First-principles data

cubic LaCoO3 (Pm-3m)
functional: r²SCAN
N(E) within ~0.2 eV of EF: 0.830 states/eV per atom
electron spin polarization in an energy window around EF: -80.29 %

SrNbPS₆ (P312), at the lattice parameters of SrNbSbS₆
functional: RPBE
remark: doubtful
N(E) within ~0.2 eV of EF: 0.174 states/eV per atom

Nb2Mo3 (C2/m)
functional: r2SCAN+D3(BJ)
N(E) within ~0.2 eV of EF: 0.524 states/eV per atom

IrCu (P6̄m2), at the lattice parameters of CoCu
functional: PBEsol
N(E) within ~0.2 eV of EF: 0.864 states/eV per atom
Fermi-surface average of vF: 3.971 10⁵ m/s

Y2AlCoO6 (P-6m2)
functional: PBE
remark: not the ground state
N(E) within ~0.2 eV of EF: 0.384 states/eV per atom
electron spin polarization in an energy window around EF: -84.33 %
largest single-site spin moment (m_max): 1.598 μ_B

MnAu₂ (I4/mmm)
functional: PBE
N(E) within ~0.2 eV of EF: 0.328 states/eV per atom
Fermi-surface average of vF: 7.977 10⁵ m/s
electron spin polarization in an energy window around EF: -4.16 %
largest single-site spin moment (m_max): 3.799 μ_B
measured: ordered moment 3.6 μB (powder, for Mn, 0 K, neutron diffraction)

Ta3WC4 (R-3m), at 10 GPa
functional: PBEsol
N(E) within ~0.2 eV of EF: 0.327 states/eV per atom

tantalum (Ta) (Im3̄m)
functional: r2SCAN+SOC
N(E) within ~0.2 eV of EF: 1.273 states/eV per atom
Fermi-surface average of vF: 6.192 10⁵ m/s

Pd2Ge (P63/mmc), at 4.5 GPa
functional: PBEsol
N(E) within ~0.2 eV of EF: 0.482 states/eV per atom

Sr₂TiMnO₆ (P4/mmm), at 8 GPa
functional: PBEsol
remark: not the ground state; doubtful
N(E) within ~0.2 eV of EF: 0.074 states/eV per atom
electron spin polarization in an energy window around EF: 98.12 %

ordered Ta₀.₅Nb₀.₅W (C2/m)
functional: r²SCAN
N(E) within ~0.2 eV of EF: 0.677 states/eV per atom
Fermi-surface average of vF: 6.604 10⁵ m/s

manganese telluride (MnTe) (P6₃/mmc)
functional: PBE
remark: doubtful
N(E) within ~0.2 eV of EF: 0.329 states/eV per atom

WNbCN (R3m)
functional: LDA
N(E) within ~0.2 eV of EF: 0.367 states/eV per atom
Fermi-surface average of vF: 6.042 10⁵ m/s

WCrO₆, two-dimensional crystal
functional: PBEsol
N(E) within ~0.2 eV of EF: 0.135 states/eV per atom

ordered Ta₀.₅Nb₀.₅N (P3m1)
functional: r²SCAN
N(E) within ~0.2 eV of EF: 0.230 states/eV per atom
Fermi-surface average of vF: 3.410 10⁵ m/s

ScSn₂BiO₆ (Amm2)
functional: PBEsol
N(E) within ~0.2 eV of EF: 0.418 states/eV per atom

Co2CS (Pmn21)
functional: LDA
N(E) within ~0.2 eV of EF: 0.773 states/eV per atom

CaMnPb (P4/nmm), at the lattice parameters of CaMnSn
functional: LDA
N(E) within ~0.2 eV of EF: 0.844 states/eV per atom
electron spin polarization in an energy window around EF: -33.41 %
largest single-site spin moment (m_max): 3.965 μ_B

WPb₂ (P6₂22)
functional: PBE
N(E) within ~0.2 eV of EF: 0.697 states/eV per atom

Ba₂PdWO₆ (Fm3̄m), at the lattice parameters of Ba₂NiWO₆
functional: PBEsol
N(E) within ~0.2 eV of EF: 0.288 states/eV per atom

Cr2PBr2I (Pmm2)
functional: r2SCAN+rVV10
N(E) within ~0.2 eV of EF: 0.263 states/eV per atom
electron spin polarization in an energy window around EF: 100 %
largest single-site spin moment (m_max): 3.418 μ_B

Li₂AlPTe (P4/mmm), at the lattice parameters of Li₂GaPTe
functional: PBEsol
N(E) within ~0.2 eV of EF: 0.194 states/eV per atom

Si₄C (C2/m), at 9 GPa
functional: PBE
N(E) within ~0.2 eV of EF: 0.086 states/eV per atom

CuNiSn (I4/mmm), at the lattice parameters of CuAuSn
functional: PBE
N(E) within ~0.2 eV of EF: 0.727 states/eV per atom
isotropically averaged Drude plasma energy: 5.261 eV
ωp (basal plane): 5.281 eV
ħω_p,c: 5.219 eV
product of resistivity and electron mean free path, averaged over directions: 9.478 10⁻¹⁶ Ω m²
ρλ figure of merit for basal-plane transport: 9.450 10⁻¹⁶ Ω m²

Ir₂B₃ (C2/m)
functional: PBE
N(E) within ~0.2 eV of EF: 0.314 states/eV per atom

Ti₂Nb₃Mo₃ (Pmm2), biaxially strained by +2.4% in the (010) plane
functional: rev-vdW-DF2
N(E) within ~0.2 eV of EF: 1.292 states/eV per atom

RuMoN₂ (R3̄m)
functional: PBEsol
N(E) within ~0.2 eV of EF: 0.707 states/eV per atom
Fermi-surface average of vF: 4.647 10⁵ m/s

TiAgAl2 (P3m1), on the lattice of TiNiAl2
functional: PW91
N(E) within ~0.2 eV of EF: 0.866 states/eV per atom

ZrWC₂ (Pmm2), uniaxial [001] strain of -3%
functional: LDA
N(E) within ~0.2 eV of EF: 0.699 states/eV per atom
Fermi-surface average of vF: 3.189 10⁵ m/s
E(ε) − E(0): 12.60 meV atom⁻¹
axial stress under uniaxial loading (tensile positive): -12.18 GPa

SnTaSeTe₃ (P3m1)
functional: rev-vdW-DF2
N(E) within ~0.2 eV of EF: 0.823 states/eV per atom

Na₂HgSn (F4̄3m)
functional: r²SCAN
N(E) within ~0.2 eV of EF: 0.111 states/eV per atom

1T-NbTe2 (P-3m1), +3.38% shear strain between [1-100] and [0001]
functional: PBE+D3(BJ)
N(E) within ~0.2 eV of EF: 0.650 states/eV per atom
Fermi-surface average of vF: 4.608 10⁵ m/s
E(ε) − E(0): 2.325 meV atom⁻¹
shearing stress (τ): 0.863 GPa